Compound & Symmetry & Case & experimental value & Functional & Remark & Result \\
\hline
Nb1 O4 Ti1 & I$\bar{4}$m2 & - & - & TM & - & net spin moment 0.1 Bohr magnetons per atom \\
BC8 Si & - & +1% biaxial strain in the (111) plane & - & PBEsol & - & strain energy 2.048 meV atom⁻¹; average in-plane stress (tensile positive) 1.816 GPa \\
Cd1 Pd3 & R$\bar{3}$m & - & - & HSE06 & - & V/N 16 Å³/atom \\
Ge1 Hf1 Te1 & P4/nmm & - & volume 21.22 Å³/atom (diffraction) & TM & - & V/N 21 Å³/atom \\
C2 Ca1 Mn1 O6 & R$\bar{3}$ & - & - & evGW@r2SCAN & - & computed VBM–CBM gap 7.9 eV \\
Au5Ge & C2/m & - & - & BLYP & doubtful: it relaxed to a cell whose proportions differ from the given one's by over 8% & formation energy from the elements 0.1 eV/atom \\
Al3 Bi3 In4 P4 & R3m & - & - & PBEsol & - & formation energy from the elements -0.1 eV/atom \\
RbAg2AuS2 & C2/m & -1.6% biaxial strain in the (010) plane & - & PBEsol & - & computed lowest direct band-gap energy E$_{dir}$ 1.835 eV \\
HgScAu2Si2 & P-6m2 & +4.5% biaxial strain in the (0001) plane & - & HSE06 & - & lowest zone-center optical phonon frequency (negative if imaginary) 49.79 cm-1 \\
Ga5 Pt1 Zr3 & P$\bar{6}$2m & - & - & vdW-DF-cx & - & DOS near E$_F$ (about ±0.2 eV) 0.562 states/eV per atom \\
MgSnCl6 & R-3 & - & - & r2SCAN & - & V/N 24 Å³/atom \\
Fe2 Lu1 Si2 & I4/mmm & - & - & HSE06 & - & DOS near E$_F$ (about ±0.2 eV) 0.372 states/eV per atom \\
RbNa2H3 & Immm & -0.75% uniaxial strain along [001] & - & r2SCAN0 & - & V/N 18 Å³/atom \\
Ti2Mo2S5Se3 & P3m1 & +1.12% shear strain between [11-20] and [1-100] & - & r2SCAN+D3(BJ) & - & DOS near E$_F$ (about ±0.4 eV) 0.247 states/eV per atom; strain energy 0.449 meV atom⁻¹; stress in shear 0.670 GPa \\
Al1 Na1 Te2 & R$\bar{3}$m & - & - & PBEsol & doubtful & ε$_∞$ (isotropic average) 8.982; long-wavelength refractive index n$_∞$ averaged over polarisation directions 2.997 \\
Cl4 Cs1 K1 Pd1 & Pmmm & -3% biaxial strain in the (001) plane & - & BEEF-vdW & - & V/N 34 Å³/atom \\
As3 Li4 P1 Zn4 & Cm & - & - & r2SCAN & - & V/N 16 Å³/atom \\
IrN2 & P21/c & +1.2% uniaxial strain along [010] & - & HSE06 & - & lowest zone-center optical phonon frequency (negative if imaginary) 182.0 cm-1 \\
3R-AgGaO$_2$ & - & -3% uniaxial strain along [0001] & unstrained AgGaO2 (β, cristobalite structure, Pna21): band gap 2.18 eV & B3LYP & - & computed lowest direct band-gap energy E$_{dir}$ 4.170 eV \\
Br1 Cd1 Cl5 Fr2 Mn1 & Cm & - & - & LDA+U & - & net spin moment 0.5 Bohr magnetons per atom \\
Li3 Nb1 S3 Te1 & R3m & +1% biaxial strain in the (0001) plane & - & r2SCAN & - & total (electronic + ionic) dielectric constant 4 \\
Cr1 O2 Sn1 & P6$_3$/mmc & - & - & PBEsol & doubtful: the average over energy may be far from the value at the Fermi level itself, and can even change the other way & DOS near E$_F$ (about ±0.2 eV) 0.137 states/eV per atom; spin polarization around the Fermi energy 26.21 % \\
Pt2Cd & P-3m1 & - & - & HSE12 & - & DOS near E$_F$ (about ±0.2 eV) 0.372 states/eV per atom; Fermi-surface average of v$_F$ 8.358 10⁵ m/s \\
Mo3Rh & Immm & - & - & optB88-vdW & - & V/N 16 Å³/atom \\